DFT results

MgVI4 in R-3m, No. 166, +3.6% axial strain along [11-20] at fixed cross-section
functional: HSE06+D3(BJ)
lowest optical phonon at the zone centre (negative if imaginary): 20.18 cm⁻¹

GaBAs2 in P3m1, +2.4% biaxial strain in the (0001) plane
functional: r2SCAN
lowest optical phonon at the zone centre (negative if imaginary): 82.35 cm⁻¹

TlHI2 in C2/c, No. 15
functional: rVV10
lowest optical phonon at the zone centre (negative if imaginary): -38.67 cm⁻¹

ordered TiTa0.5Nb0.5Cu4 in C2/m, No. 12, +2% biaxial strain in (010), no Poisson relaxation
functional: PET-OMAD-S (machine-learned potential)
lowest optical phonon at the zone centre (negative if imaginary): 75.43 cm⁻¹

Ca5OSe4 in I-4m2, No. 119, constrained to the Cd5OSe4 lattice
functional: PBEsol
lowest optical phonon at the zone centre (negative if imaginary): -44.17 cm⁻¹

nitrogen dioxide in P-1, No. 2
functional: r2SCAN+D3(BJ)
lowest optical phonon at the zone centre (negative if imaginary): 77.12 cm⁻¹

hexagonal La2O3 in P-3m1, +2% uniaxial strain along [1-100]
functional: PBEsol
lowest optical phonon at the zone centre (negative if imaginary): 103.0 cm⁻¹
mean lattice thermal conductivity at 300 K: 3.411 W/(m K)
lattice thermal conductivity across the c axis at 300 K: 3.505 W/(m K)
lattice thermal conductivity along the c axis at 300 K: 3.224 W/(m K)
mean lattice thermal conductivity at 300 K with a single isotope of each element: 3.412 W/(m K)

NbMoRh2Al4 in P-4m2, No. 115
functional: PET-OMat-S (machine-learned potential)
lowest optical phonon at the zone centre (negative if imaginary): 95.05 cm⁻¹

ordered Cd0.8Zn0.2Se in I-4m2, No. 119
functional: PBEsol
lowest optical phonon at the zone centre (negative if imaginary): 34.38 cm⁻¹

zinc-blende ZnS in F-43m, No. 216, -2% biaxial strain parallel to (111)
functional: PBEsol
lowest optical phonon at the zone centre (negative if imaginary): 289.9 cm⁻¹
mean lattice thermal conductivity at 300 K: 44.24 W/(m K)
lattice thermal conductivity across the c axis at 300 K: 42.47 W/(m K)
lattice thermal conductivity along the c axis at 300 K: 47.79 W/(m K)
mean lattice thermal conductivity at 300 K with a single isotope of each element: 51.80 W/(m K)
lab value: unstrained ZnS (F-43m): thermal conductivity = 27 W/(m K) (300 K), thermal conductivity = 27 W/(m K) (m-ZnS grade); unstrained ZnS (cubic, F-43m): thermal conductivity = 0.27 W/(cm K) (300 K)

Ca2N2S in C2/c, +1.6% uniaxial strain along [010], other dimensions held
functional: SevenNet-l3i5 (machine-learned potential)
lowest optical phonon at the zone centre (negative if imaginary): 109.9 cm⁻¹

Cd2HgZn3Te6 in P3m1, No. 156
functional: PBEsol
lowest optical phonon at the zone centre (negative if imaginary): 18.25 cm⁻¹
mean lattice thermal conductivity at 300 K: 2.356 W/(m K)
lattice thermal conductivity across the c axis at 300 K: 2.764 W/(m K)
mean lattice thermal conductivity at 300 K with a single isotope of each element: 2.388 W/(m K)

TiMoN in P4/nmm, No. 129
functional: PET-OMAD-S (machine-learned potential)
lowest optical phonon at the zone centre (negative if imaginary): 164.9 cm⁻¹

Na2ThAs2 in P-3m1, No. 164, -1.2% biaxial strain parallel to (11-20)
functional: PBEsol
lowest optical phonon at the zone centre (negative if imaginary): 109.2 cm⁻¹

CdGa2GeAs4 in I-42m, No. 121
functional: LDA
lowest optical phonon at the zone centre (negative if imaginary): 59.23 cm⁻¹

MgAu2SnSe3Te in Cm
functional: r2SCAN
lowest optical phonon at the zone centre (negative if imaginary): -44.94 cm⁻¹

orthorhombic WSnO4, +1.5% biaxial strain parallel to (100)
functional: HSE06
lowest optical phonon at the zone centre (negative if imaginary): -46.43 cm⁻¹

MnCoTe in F-43m, No. 216, under uniaxial strain of -3% in the [111] direction
functional: r2SCAN
lowest optical phonon at the zone centre (negative if imaginary): 186.6 cm⁻¹

ordered Zn0.5Hg0.5S in Pmn21, No. 31
functional: HSE06
lowest optical phonon at the zone centre (negative if imaginary): 19.87 cm⁻¹

ZrPtSSe3 in P3m1, No. 156, +0.75% biaxial strain parallel to (0001)
functional: rVV10
lowest optical phonon at the zone centre (negative if imaginary): 27.79 cm⁻¹

PbCd3Se4 in Cm
functional: HSE06
lowest optical phonon at the zone centre (negative if imaginary): 24.84 cm⁻¹

1T-titanium disulfide
functional: rVV10
lowest optical phonon at the zone centre (negative if imaginary): 106.0 cm⁻¹

TaAu in P4/nmm, No. 129
functional: PBEsol
lowest optical phonon at the zone centre (negative if imaginary): 94.67 cm⁻¹

B2AsN in P-4m2
functional: r2SCAN
lowest optical phonon at the zone centre (negative if imaginary): 326.2 cm⁻¹